compound & space group & case & theory & remark & result & expt. \\
\hline
PbGa2Se2Te2 & Cccm & - & DFT (r2SCAN) & - & volume 29.9 Å³ per atom & - \\
Ca$_{2}$S$_{4}$Si & P2$_{1}$/m & - & DFT (PBEsol) & - & hole mass (harmonic mean over directions) 0.684 m_e & - \\
L21 InNi$_{2}$U & - & biaxial ε$_{∥}$ = +2.4%, (001) plane & HISS & - & calculated band gap 0.00 eV & unstrained InNi2U (MnCu2Al type, Fm-3m): band gap 0 eV (a metal, no gap) \\
Ag$_{2}$CuSbSe$_{4}$ & Amm2 & - & DFT (PBEsol) & - & volume 23.2 Å³ per atom & - \\
C$_{6}$H$_{12}$Se$_{2}$ & P$\bar{1}$ & 2 GPa & DFT-LDA & - & calculated band gap 1.53 eV & - \\
Cr$_{3}$Ge & Fm$\bar{3}$m & biaxial ε$_{∥}$ = +1%, (111) plane & PBEsol+DMFT & - & calculated band gap 0.00 eV & unstrained Cr3Ge (A15, Pm-3n): band gap 0 eV (a metal, no gap) \\
KCu4S3 & P4/mmm & +2% biaxial strain in the (001) plane & optB88-vdW & - & calculated band gap 0.00 eV & unstrained KCu4S3 (P4/mmm): band gap 0 eV (metallic, no gap) \\
Al$_{4}$CoU & P$\bar{6}$2m & +3% uniaxial deformation along [0001] & DFT (PBEsol) & - & density of states within about 0.4 eV of the Fermi level 1.176 states/eV per atom; spin polarisation near the Fermi level 46.46 %; largest spin moment on one atom 1.442 μB; energy relative to the unstrained cell 7.432 meV/atom; uniaxial stress, positive in tension 4.942 GPa & - \\
Cd2SnZn2Te5 & Cc & - & PET-MAD-S 1.6 (machine-learned potential) & - & formation energy -0.44 eV per atom & - \\
MoCo4Al5 & P4/mmm & - & DFT (r2SCAN) & - & bulk modulus 195 GPa & - \\
In3GaAl2As6 & Cm & +1.2% biaxial strain in the (001) plane & hybrid DFT (HSE06) & - & calculated band gap 1.11 eV & - \\
TaNbMo2 & Pmmm & -1% biaxial strain in the (010) plane & DFT (PBEsol) & without LO-TO splitting & highest zone-center phonon frequency 264 cm⁻¹ & - \\
Al$_{4}$InPSb$_{4}$ & I$\bar{4}$ & 0.5 GPa & M05 & - & calculated smallest direct gap 2.667 eV & - \\
CuFe$_{2}$Zr$_{3}$ & Cmmm & +2% (001) biaxial strain, out-of-plane dimension fixed & DFT (PBEsol) & - & calculated band gap 0.00 eV & - \\
SO3 & P-421c & at 4 GPa & r²SCAN+D3(BJ) & - & change in volume -12.32 % & - \\
KCdCrBr6 & P312 & +0.5% biaxial strain in the (0001) plane & DFT (r2SCAN) & - & largest spin moment on one atom 3.038 μB; energy relative to the unstrained cell 0.200 meV/atom; mean in-plane stress, positive in tension 0.207 GPa & - \\
La2Pd4Al3Si & P-4m2 & - & DFT (PBEsol) & - & formation energy -0.87 eV per atom & - \\
Au$_{2}$La$_{3}$Pb$_{4}$ & C2/m & - & DFT (r2SCAN) & - & volume 29.8 Å³ per atom & - \\
ClI$_{5}$KNb & P1 & - & GW (G₀W₀@r²SCAN) & - & calculated smallest direct gap 1.743 eV & - \\
Se$_{8}$Sn$_{3}$V & P$\bar{3}$m1 & biaxial ε$_{∥}$ = -0.75%, (0001) plane & PBEsol+DMFT & - & calculated band gap 0.00 eV & - \\
B20 CrGe & - & -0.75% uniaxial deformation along [111] & SevenNet-l3i5 (machine-learned potential) & - & volume 13.6 Å³ per atom & - \\
Ga$_{2}$MoTi$_{2}$ & P4/mbm & - & optB88-vdW & doubtful: it includes the strain energy of another functional's geometry & formation energy -0.32 eV per atom & - \\
AgAl$_{6}$Cu$_{3}$ & P3m1 & - & SevenNet-0 (machine-learned potential) & - & volume 15.8 Å³ per atom & - \\
Al$_{2}$NiRu$_{4}$W & R$\bar{3}$m & +2.4% (10$\bar{1}$0) biaxial strain, out-of-plane dimension fixed & PET-OMAD-S (machine-learned potential) & - & energy relative to the unstrained cell 25.29 meV/atom; mean in-plane stress, positive in tension 11.97 GPa & - \\